Computed values

Calculations on zircon-type ScPO4 (space group I41/amd) with QSGW with the vertex yield an E_g (QSGW with vertex corrections) of 8.85 eV and a vertex-corrected QSGW direct band gap of 9.16 eV. In experiments on ScPO4 (I41/amd), the optical gap is 7.5 eV (powder, exciton peak in VUV luminescence excitation spectrum).